Calculations on Ti₂GaSb₃ [No. 115] with PET-OMAD-S (machine-learned potential) yield a volume of 19.7 Å³/atom. Calculations on PdCuAsO [No. 129] with r2SCAN yield a volume of 16.5 Å³/atom. With r2SCAN, we obtain for Sr₂SbBr [No. 166] a volume of 37.0 Å³/atom. Calculations on CaMg2PdPt [Cmcm] with r2SCAN yield a volume of 20.6 Å³/atom. With HSE06, we obtain for Pb₂C [No. 119] a volume of 24.6 Å³/atom. With r2SCAN, we obtain for Cu₅Ge [No. 65] a volume of 12.0 Å³/atom. Calculations on YLaPdCu [No. 216] with HSE06 yield a volume of 23.3 Å³/atom. With r2SCAN, we obtain for Sr₂HfS₄ [No. 55] (+0.5% strain applied along the [010] axis) a volume of 25.0 Å³/atom. Calculations on TiZn₂Ge [No. 12] with HSE12+SOC yield a volume of 14.8 Å³/atom. Calculations on ScZrTaO₆ [No. 102] (-2.4% (001) biaxial strain) with r2SCAN+rVV10 yield a volume of 11.7 Å³/atom. Calculations on TiSi3C4 [Cm] with HSE06 yield a volume of 11.0 Å³/atom. With PET-MAD-S 1.6 (machine-learned potential), we obtain for Cs₂HfBr₆ [No. 166] a volume of 36.1 Å³/atom. With PET-OMAD-S+D3(BJ) (machine-learned potential), we obtain for Y3ScS6 [Cm] a volume of 22.1 Å³/atom. With PBEsol, we obtain for MgLaPdSi₂ [No. 22] a volume of 18.8 Å³/atom. With LDA, we obtain for RhAu [No. 123] a volume of 14.9 Å³/atom. As measured, HfPtSi (Pnma) has a volume of 15.91 Å³/atom (diffraction). Calculations on HfPtSi [Pnma] with PET-OMAD-S (machine-learned potential) yield a volume of 15.8 Å³/atom. Calculations on NbCo₂Cu [No. 225] with r2SCAN yield a volume of 12.2 Å³/atom. Calculations on Be2PN3 [Cmc21] (+1.5% uniaxial strain along [001]) with r2SCAN+D3(BJ)-ATM yield a volume of 7.8 Å³/atom. Calculations on Ca₂NI [No. 194] with CHGNet 0.3.0 (machine-learned potential) yield a volume of 23.4 Å³/atom. Calculations on CoZnSi [No. 11] with HSE06 yield a volume of 13.5 Å³/atom. Calculations on V₃PtN [No. 221] with revTPSS yield a volume of 11.9 Å³/atom. Calculations on IrRu [No. 141] with rev-vdW-DF2 yield a volume of 14.0 Å³/atom. Calculations on LiAsN2 [I-42d] with HSE06 yield a volume of 10.8 Å³/atom. Calculations on Mg₂Zn₄Se₄STe [No. 1] with PET-MAD-S 1.6 (machine-learned potential) yield a volume of 24.3 Å³/atom.